Calculated properties

crystal, space group, case, functional, result, experimental value
PNO2F6, C2/m, at 2 gigapascals, HSE06+D3, a 8.462 angstrom; b 5.544 angstrom; c-axis lattice parameter 4.787 angstrom; crystallographic density D_x 2.825 g cm⁻³; average distance from each atom to its closest neighbor 1.463 angstrom; minimum first-shell coordination distance d_min of O 1.122 angstrom, -
Nb5Te4, I4/m, -1% biaxial strain in the (001) plane, GGA-PBEsol, volume 21.0 Å³/atom, unstrained Nb5Te4 (I4/m): volume 21.63 Å³/atom (diffraction)
HfS3, P21/m, +3% [100] uniaxial strain, HSE06+D3, a 5.231 angstrom; b 3.565 angstrom; c-axis lattice parameter 9.083 angstrom; crystallographic density D_x 5.426 g cm⁻³; average distance from each atom to its closest neighbor 2.309 angstrom; minimum first-shell coordination distance d_min of S 2.057 angstrom, "HfS3 (monoclinic ZrSe3-type, P21/m): a = 5.114, b = 3.608, c = 8.974 Å (powder XRD, on the paper's own axes); unstrained HfS3 (P21/m): density 5.7 g/cm³"
HfTiNbPb, P4mm, -, r²SCAN, crystallographic density D_x 10.86 g cm⁻³; average distance from each atom to its closest neighbor 2.922 angstrom; a 3.536 angstrom; c-axis lattice parameter 6.436 angstrom; average of the 14 shortest interatomic distances from the Pb site 3.210 angstrom, -
Ta11Cr, Cmmm, -, MACE-MPA-0 (machine-learned potential), volume 17.6 Å³/atom, -
Hg5Al2, I4/mmm, at 2.5 gigapascals, GGA-PBEsol, "near-Fermi-level density of states (DOS, window half-width ≈ 0.2 eV) 0.366 states/eV per atom", -
SnPb2Si13, P-42m, +1.2% (001) biaxial strain, vdW-DF-cx, calculated band gap E_g 0.00 eV, -
Ti3MoPd2, P-3m1, at 4 gigapascals, GGA-PBEsol, volume 14.8 Å³/atom, -
Cd6S2SeTe3, C2/m, -, PET-OMat-S (machine-learned potential), lowest zone-center optical phonon frequency (negative if imaginary) -41.25 cm-1, -
HfNbLiCuSn4, Pmm2, -, PET-OMat-S (machine-learned potential), G_VRH 45.52 GPa; VRH Young's modulus 116.6 GPa; Poisson's ratio (Voigt–Reuss–Hill average) 0.281; longitudinal acoustic velocity (polycrystalline average) 4.179 km/s; polycrystalline shear wave velocity 2.306 km/s; elastic Debye temperature θ_D 282.8 K, -
C10H6Ga2F4N4, C2/m, +3% [001] uniaxial strain, r2SCAN+D3(BJ), a 10.32 angstrom; b 9.308 angstrom; c-axis lattice parameter 6.413 angstrom; crystallographic density D_x 2.155 g cm⁻³; average distance from each atom to its closest neighbor 1.308 angstrom; minimum first-shell coordination distance d_min of F 1.761 angstrom, -
MnCoNi14, Amm2, -2.4% [010] uniaxial strain, r²SCAN, magnetization M 0.97 μB per atom, -
B2 PuS, -, -, GGA-PBEsol, bulk elastic modulus 99 GPa, PuS (Fm-3m): bulk modulus 119 GPa
MgIn2S4, P63mc, -0.5% [1-100] uniaxial strain, r2SCAN+D3(BJ), mean lateral strain ε_lat 0.202 %, -
CoRh4, I4/m, in the IrRh4 lattice, PBEsol+SOC, "near-Fermi-level density of states (DOS, window half-width ≈ 0.2 eV) 1.490 states/eV per atom; maximum atom-resolved spin moment 1.752 μ_B; largest orbital moment magnitude on any atom 0.091 μ_B", -
CAl4Cl6O, R3m, -, HSE06+D3, calculated band gap E_g 3.44 eV, -